Simulation summary

cubic aluminum arsenide, point defect Bi_As, 1 in 27 by r²SCAN -> calculated largest energy gap near the Fermi level 1.645 eV, calculated energy gap between occupied and unoccupied states 1.645 eV [measured: undoped AlAs (F-43m): band gap 2.2 eV (298 K)]
orthorhombic ordered MoS₁.₅Se₀.₅ (Pmc2₁, no. 26), neutral point defect v_S (site 2 of 3), 24-atom cell by HSE06+D3(BJ) -> calculated largest energy gap near the Fermi level 0.646 eV, calculated energy gap between occupied and unoccupied states 0.646 eV [measured: MoS1.5Se0.5 (alloy, P63/mmc): optical gap 1.79 eV (1 layer, photoluminescence)]
YScN2 (Pmmm) by HSE -> calculated largest energy gap near the Fermi level 0.999 eV, calculated energy gap between occupied and unoccupied states 0.999 eV
Ga2TeS, Ge substituting for Ga (next to 1 Ga, 1 S and 2 Te) in a sheet, 1 in 16 by HSE -> calculated largest energy gap near the Fermi level 1.956 eV, calculated energy gap between occupied and unoccupied states 0.000 eV
trigonal GaAlTeSe (P3m1, no. 156), neutral point defect v_Se (site 1 of 4), 48-atom cell by HISS -> calculated largest energy gap near the Fermi level 1.087 eV, calculated energy gap between occupied and unoccupied states 1.087 eV
ilmenite-type calcium stannate, point defect Te_Sn, 1 in 6 by HISS -> calculated largest energy gap near the Fermi level 3.354 eV, calculated energy gap between occupied and unoccupied states 3.354 eV [measured: undoped CaSnO3 (R-3): band gap 4.4 eV (powder, optical absorption)]
tetragonal ordered AlP₀.₇₅As₀.₂₅ (I4̄2m, no. 121), point defect Ti_Al, 1 in 16 by DFT-LDA -> calculated largest energy gap near the Fermi level 1.101 eV, calculated energy gap between occupied and unoccupied states 0.000 eV
HCrO2 (Cc), neutral O vacancy (site 1 of 2), 32-atom cell by HSE -> calculated largest energy gap near the Fermi level 3.376 eV, calculated energy gap between occupied and unoccupied states 3.376 eV, net spin magnetisation per cell 0.000 Bohr magnetons, highest spin moment of any atom 2.581 Bohr magnetons [measured: HCrO2 (phase not stated): optical gap 3.0 eV (n-type inner layer of passive film on Cr, pH 8.5 buffer, photocurrent spectroscopy)]